DFT results

Within PET-OMat-S (machine-learned potential), rhombohedral PtCoSi4 (space group R-3m, no. 166) is found to have an elastic stiffness c44 of 46.96 GPa, a νH of 0.368, a polycrystalline longitudinal sound velocity of 5.685 km/s, an isotropic aggregate VS of 2.601 km/s and a Debye temperature (elastic) of 358.1 K. fcc gold was studied in revPBE, where its elastic stiffness c44 equals 36.42 GPa, its νH equals 0.418, its polycrystalline longitudinal sound velocity equals 2.994 km/s, its isotropic aggregate VS equals 1.123 km/s and its Debye temperature (elastic) equals 143.2 K. In the lab, it shows a C44 of 42 GPa (cubic, single crystal, 296.5 K), a Poisson's ratio of 0.42 (fcc), a longitudinal speed of sound of 3.24 km/s (approximate), a transverse speed of sound of 1.2 km/s (polycrystal, 295 K) and a Debye temperature of 165 K (fcc, 0 K, calorimetric).